compound; symmetry; theory; result; expt.
rhombohedral Cs3 Mn2 O6; No. 160; r2SCAN+U; calculated min. direct gap 0.49 eV; -
trigonal Cu2 Nb1 Se4 Ta1; No. 156; DFT-HSE06; calculated min. direct gap 1.42 eV; -
rhombohedral Mg1 S2 V1; No. 166; DFT-HSE06; "calculated min. direct gap 3.15 eV; density ρ 3.42 g/cm^3"; -
cubic F6 Mn1 Ti1; No. 225; DFT-r2SCAN; calculated min. direct gap 1.94 eV; -
hexagonal Cu1 K1 Se1; No. 194; DFT-HSE06; calculated min. direct gap 1.41 eV; -
Cu2MgAl2Te5; Cm; DFT-HSE06; calculated min. direct gap 1.92 eV; -
TlInS2; I-42d; r2SCANh; "calculated min. direct gap 3.29 eV; density ρ 5.58 g/cm^3; E_hull (compound itself excluded from the hull) 37 meV per atom"; TlInS2 (monoclinic layered, C2/c): smallest direct gap 2.28 eV (300 K, optical measurements)
monoclinic F6 Hg2 Sn1; No. 12; DFT-HSE06; calculated min. direct gap 4.25 eV; -
tetragonal Al2 Hg1 Se4; No. 121; DFT-HSE06; calculated min. direct gap 2.29 eV; -
triclinic Cu1 Mg4 Ni2 O8; No. 2; DFT-r2SCAN; calculated min. direct gap 0.36 eV; -
tetragonal Ag1 F5 Li1; No. 85; DFT-r2SCAN; calculated min. direct gap 0.24 eV; -
NaScTi2O6; Pmc21; DFT-HSE06; calculated min. direct gap 4.52 eV; -